Calculations on tetragonal hafnium germanate (HfGeO₄) (I-4m2) with r²SCAN yield a cell volume per atom of 12.2 Å³ per atom. Experiment gives HfGeO4 (I41/a) a volume of 10.34 Å³/atom (diffraction).
With PBEsol, we obtain for trigonal ordered Mg₀.₅Zn₀.₅Se (P3m1) (remark: without LO-TO splitting) an ω_max(Γ) of 320 1/cm.
Calculations on rhombohedral Li-Al compound Li₃Al₂ (R-3m) (+2.4% biaxial strain parallel to (11-20)) with r2SCAN+D3(BJ) yield a density of states within about 0.2 eV of the Fermi energy of 0.186 states/eV per atom.
With r²SCAN, we obtain for tetragonal SrPbTi₂O₆ (strontium lead titanium oxide) (P4/mmm) (remark: doubtful) a hole conductivity effective mass (directional harmonic mean) of 1.410 m_0.